Simulation summary

formula & space group & case & method & remark & result & lab value \\
\hline
W3VO8 & Cm & - & DFT-PBEsol & - & energy of formation -1.96 eV/atom & - \\
orthorhombic MgSiN2 & Pna21 & neutral Mg vacancy, 32-atom cell & DFT-PBEsol & - & net spin moment of the cell 2 μB; largest spin moment on one atom 0.466 μB & - \\
ordered Cs0.25Rb0.75 & Fm-3m & (110) face, thickness t = 12.0 Å & DFT-r2SCAN & - & density of states within about 0.2 eV of the Fermi level 0.895 states/eV per atom & - \\
β-KBiS2 & - & (11-20) face, thickness t = 12.3 Å & LAK & doubtful: it includes the strain energy of another functional's geometry & surface energy 0.33 J/m2 & - \\
Sr3P4 & Fdd2 & (010) face, thickness t = 8.6 Å & DFT-PBEsol & - & electron affinity 2.23 eV & - \\
SnPb2SiO8 & P2 & - & SevenNet-l3i5 (machine-learned potential) & - & shear modulus (Hill average) 53.69 GPa; Young's modulus (Hill average) 143.6 GPa; highest zone-centre vibration of the computed cell 646.8 cm⁻¹; Poisson's ratio (Hill average) 0.337; longitudinal speed of sound in a polycrystal 5.288 km/s; transverse speed of sound in a polycrystal 2.621 km/s & - \\
Sn2GeSiO8 & I-4 & - & DFT-PBE & - & calculated widest gap near the Fermi level 1.621 eV; calculated gap between filled and empty levels 1.621 eV & - \\
NiAl4 & I4/m & (110) face, thickness t = 13.0 Å & DFT-PBEsol & - & density of states within about 0.2 eV of the Fermi level 0.435 states/eV per atom & - \\
SnPbS2 & P4/mmm & - & DFT-PBEsol & - & lattice constant a 4.120 Å; lattice constant c 5.835 Å; density 6.539 g/cm³; mean distance to the nearest neighbour 2.913 Å; mean distance from S to its 6 nearest neighbours 2.915 Å & SnPbS2 (teallite, GeS type, Pnma): density 6.501 g/cm³ (298 K, X-ray diffraction) \\
BP & - & O substituting for P in a sheet, 1 in 16 & DFT-r2SCAN & - & lattice constant a 3.157 Å; height between the outermost atoms 0.000 Å; mean distance from the doped site to its 3 nearest neighbours 1.571 Å; change in area per atom -2.675 % & - \\
In2GaAlSbAs3 & Pmm2 & - & DFT-PBEsol & - & energy of formation -0.21 eV/atom & - \\
In2GaSb3 & P3m1 & neutral Ga vacancy, 24 atoms per supercell & DFT-PBEsol & - & mean outward shift of the defect site's first shell of neighbours -0.347 Å; largest shift of a host atom 0.915 Å & - \\
LaCoSi & P4/nmm & (100) face, thickness t = 4.0 Å & DFT-PBEsol & doubtful: the gap is so narrow that the bands may be crossed or inverted & calculated smallest direct gap 0.228 eV & - \\
4H-SiC & P6_3mc & (10-10) face, H-terminated 8.0 Å slab & BLYP & - & ionization energy 4.88 eV & - \\
zircon GdVO4 & - & - & DFT-PBE & - & energy of formation -3.02 eV/atom & - \\
brucite MgH2O2 & P-3m1 & sheet, 2 ML & PBE+D3(BJ) & - & electron affinity 1.07 eV & - \\
TaVC2 & R-3m & (10-10) face, thickness t = 5.3 Å & DFT-PBE & - & work function 4.26 eV & - \\
TiSnS4 & Cm & sheet, 2 ML & DFT (LDA) & - & work function 6.47 eV & - \\
antiperovskite Sc3InN & Pm-3m & - & DFT-r2SCAN & - & density of states within about 0.4 eV of the Fermi level 0.442 states/eV per atom & - \\
AlBN2 & P3m1 & - & DFT-PBEsol & - & calculated widest gap near the Fermi level 4.024 eV; calculated gap between filled and empty levels 4.024 eV & - \\
rhombohedral Al4C3 & R-3m & (10-11) face, thickness t = 5.8 Å & DFT-PBE & - & ionization energy 4.27 eV & - \\
Ta2NbAl9 & C2/m & - & PET-OMat-S (machine-learned potential) & - & energy of formation -0.35 eV/atom & - \\
Na2Ga2Se3 & C2/m & Br substituting for Se (site 1 of 2), 1 in 12 & DFT-PBE & doubtful: the moment doesn't fit the electron count, so bands are partly filled on this k-mesh & net spin moment of the cell 0.750 μB; largest spin moment on one atom 0.117 μB & - \\
PtS2 & P-3m1 & sheet, 2 ML & DFT-HSE06 & - & calculated band gap 1.48 eV & PtS2 (P-3m1): optical gap 1.6 eV (nanostructure, 1 layer) \\